DFT results

Cu2CaSiS3Se (Cm) by vdW-DF3-opt1 -> formation energy -0.91 eV per atom
MnInGe (P4/nmm) by DFT (PBEsol) -> formation energy 0.01 eV per atom
C18H12N2O2 (P-1) by rVV10 -> formation energy -0.19 eV per atom
Ni<sub>5</sub>Pt<sub>2</sub>Fe<sub>2</sub>Mn (P4/mmm) by DFT (PBEsol) -> formation energy -0.02 eV per atom
ScInS<sub>2</sub> (P2) by r2SCAN meta-GGA (remark: doubtful: it includes the strain energy of another functional's geometry) -> formation energy -1.26 eV per atom
AlMoN2 (P-3m1) by r2SCAN meta-GGA (remark: doubtful) -> formation energy -0.88 eV per atom
CrW<sub>4</sub>TaN<sub>6</sub> (P-6m2) by DFT (PBEsol) -> formation energy -0.53 eV per atom
PtFe (R-3m) by SCAN -> formation energy -0.29 eV per atom; vs measured: PtFe (P4/mmm): formation enthalpy -45.9 kJ/mol (give or take 0.02)
Cs2Cu2HfTe4 (C222) by r2SCAN meta-GGA -> formation energy -0.84 eV per atom
Mg2CuGaSe4 (Aem2) by r2SCAN meta-GGA -> formation energy -0.99 eV per atom
NpB2C (R-3m) by DFT-LDA -> formation energy -0.16 eV per atom
Au4CuAg4 (I-42m) by HSE06 hybrid DFT -> formation energy 0.08 eV per atom